- Ni2InCuSn4 (No. 164): SevenNet-l3i5 (machine-learned potential) (remark: without LO-TO splitting) ω_max(Γ) 209 cm-1
- K2HgGeSe4 (I-42m): DFT-PBEsol CBM effective mass 0.41 m_e
- kyanite (Al2SiO5) (No. 2), under uniaxial strain of +1.5% in the [010] direction: GW (G₀W₀@HSE06) calculated smallest direct gap 9.201 eV [observed: unstrained Al2SiO5 (kyanite, P-1): band gap 9.4 eV (300 K, normal-incidence specular reflectance)]
- BiNi2GaO6 (R3), -2.4% biaxial strain in the (11-20) plane: hybrid DFT (HSE06) net spin moment 0.20 μB/atom
- Ga4SnSb2Te (No. 42), ordered, space group Fmm2: r2SCAN+SOC (remark: doubtful: it includes the strain energy of another functional's geometry) energy difference ΔE with respect to the I-42m ordered configuration 14.96 meV per atom
- SrZnO2 (No. 123): hybrid DFT (HSE06) (remark: doubtful: it includes the strain energy of another functional's geometry) E_form -2.00 eV/atom
- InGa3Al3Sb7 (No. 160): DFT (r2SCAN) atomic volume 30.0 Å^3/atom
- Pb2CdSnTe4 (No. 2): DFT (LDA) (remark: doubtful: it includes the strain energy of another functional's geometry) E_form -0.29 eV/atom
- Cr3Ni (Pm-3n), -0.5% biaxial strain in the (001) plane: MEAM (force field) strain energy 0.965 meV per atom, mean in-plane stress (negative in compression) -2.588 GPa
- VPt7 (No. 225): DFT-PBEsol atomic volume 14.8 Å^3/atom
- CsOsBr6 (No. 166), at 1 GPa: vdW-DF2 net spin moment 0.38 μB/atom
- Cr3Si-type Nb3Al, under uniaxial strain of -0.5% in the [001] direction: DFT-PBEsol atomic volume 17.0 Å^3/atom
- C4H11NO2S (No. 31): HSE06+D3 CBM effective mass 1.02 m_e
- WV2CrN4 (Cmmm): optPBE-vdW atomic volume 9.4 Å^3/atom
- ordered Sn0.25Ge0.75S (No. 47), at 0.5 GPa: SevenNet-l3i5 (machine-learned potential) atomic volume 21.3 Å^3/atom
- Co2MnGa (P4/mmm), started as P4/mmm (form 2): DFT (r2SCAN) net spin moment 1.11 μB/atom [observed: Co2MnGa (Fm-3m): saturation moment per atom 1.018 μB (single crystal, 5 K, SQUID magnetometry)]
- Ni2Se3 (No. 148): DFT (r2SCAN) DOS within ~0.2 eV of E_F 0.541 states/eV per atom
- V2MoO6 (P-31m): MACE-MPA-0 (machine-learned potential) atomic volume 10.9 Å^3/atom
- Li4MnTe4 (No. 121): SCAN net spin moment 0.33 μB/atom
- Mn2ReAl5 (No. 38): hybrid DFT (HSE06) DOS within ~0.4 eV of E_F 0.356 states/eV per atom, spin polarization P close to the Fermi level -11.94 %, largest local magnetic moment (spin contribution) 3.636 μB
- MnS6F2 (No. 12), antiferromagnetic order between adjacent (110) planes: BEEF-vdW largest local magnetic moment (spin contribution) 4.508 μB
- rutile VO2 (No. 136), parallel (FM) spin order: DFT-PBEsol a-axis lattice constant 4.540 Å, c 2.806 Å, density 4.763 g/cm^3, ⟨d_NN⟩ 1.907 Å [observed: VO2 (C4 (rutile type), P42/mnm): density 4.65 g/cm³; VO2 (rutile, P42/mnm): a = 4.555, c = 2.851 Å (metallic phase, above 340 K transition)]
- Ba2CdO3 (I4/mmm): vdW-DF-C09 atomic volume 18.4 Å^3/atom
- C12H8N2O4 (No. 2), at 2 GPa: DFT (LDA) CBM effective mass 0.88 m_e